Task: estimate the DFT-PBE result for VFe4Zn3C (P4/mmm).
Answer: net magnetization 0.0 μB/atom

Task: estimate the DFT-PBE result for Lu4Pt7Al6 (Im-3m).
Answer: net magnetization 0.0 μB/atom

Task: estimate the HSE06+D3 result for CNI (R3m, #160).
Answer: atomic volume 25 A^3/atom

Q: What does PBE0 give for SrMgHf2O6 (R3, #146)?
A: The formation energy is -3.3 eV per atom.

Q: What does DFT-PBE give for LiCuFeF6 (P42nm, #102)?
A: The net magnetization is 0.4 μB/atom.

Task: estimate the the learned potential PET-OMATPES, at its own relaxed structure and not DFT's result for V3Cr3BP2 (P-62m).
Answer: MLIP equilibrium volume V0 11.09 A^3/atom, ΔEf (MLIP-only relaxation) -0.694 eV per atom and MLIP E_hull (MLIP-relaxed structure) 6 meV/atom

Task: estimate the DFT-r2SCAN result for Fe2P-type BaI2.
Answer: theoretical bandgap 3.5 eV

Task: estimate the r2SCAN+rVV10 result for AuF3 (Cmcm, #63).
Answer: theoretical density 5.76 g/cm^3 and cohesive energy 2.54 eV per atom
When AuF3 (hexagonal, P6122) is measured, the density is 6.75 g/cm³ (298 K).

Task: estimate the DFT-r2SCAN result for NaCaSb (P-62m, #189).
Answer: formation energy -1.0 eV per atom

Q: What does DFT-r2SCAN give for AgMgF5 (C2/c, #15)?
A: The first-stage gravimetric F2 release capacity is 2.9 %.

Q: What does r2SCAN+D4 give for CuCl2 (C2/c, #15)?
A: The atomic volume is 21 A^3/atom.
Experimentally, CuCl2 (C2/m) has a volume of 21.92 Å³/atom (diffraction).

Q: What does a learned potential, which relaxed it where DFT didn't give for Ti2OF4 (Immm)?
A: The MLIP equilibrium volume V0 is 11.74 A^3/atom, the ΔEf (MLIP-only relaxation) is -3.378 eV per atom and the MLIP E_hull (MLIP-relaxed structure) is 93 meV/atom.

Q: What does DFT-r2SCAN give for Ni2BeZn (Fm-3m, #225)?
A: The bulk modulus B0 is 182 GPa.

Task: estimate the DFT-r2SCAN result for Ni5Ga6 (P4/mmm, #123).
Answer: atomic volume 13 A^3/atom

Task: estimate the DFT-r2SCAN result for RbBiO2 (C2/c, #15) (no spin).
Answer: atomic volume 21 A^3/atom

Task: estimate the DFT-r2SCAN result for Li4CoCu7Si4 (P-43m, #215).
Answer: net magnetization 0.0 μB/atom

Task: estimate the r2SCANh result for CsNa3TiS4 (P-43m, #215).
Answer: atomic volume 34 A^3/atom

Task: estimate the r2SCAN+U result for SrMoO3 (P21/m).
Answer: theoretical density 5.99 g/cm^3 and E_hull (compound itself excluded from the hull) -38 meV/atom
Experiment gives SrMoO3 (cubic perovskite, Pm-3m) a density of 6.127 g/cm³ (theoretical density).

Task: estimate the DFT-r2SCAN result for NaSnBi (P63mc) (no spin).
Answer: theoretical bandgap 0.0 eV

Task: estimate the r2SCAN+U result for LiFeO2 (I-42d, #122).
Answer: theoretical density 3.58 g/cm^3
Measurements on LiFeO2 (cubic, Fm-3m) find a density of 4.368 g/cm³ (single crystal).

Task: estimate the DFT-r2SCAN result for Ba2AlPaO6 (Fm-3m, #225).
Answer: formation energy -3.5 eV per atom

Q: What does DFT-r2SCAN give for BaNbO3 (P63/mmc, #194)?
A: The atomic volume is 15 A^3/atom.
In the lab, BaNbO3 (Pm-3m) shows a volume of 13.18 Å³/atom (diffraction).

Q: What does r2SCAN+rVV10 give for Tl3PS4 (Cmcm) (no spin)?
A: The formation energy is -0.5 eV per atom.

Q: What does DFT-PBE give for CsGeF5 (R-3c)?
A: The atomic volume is 21 A^3/atom.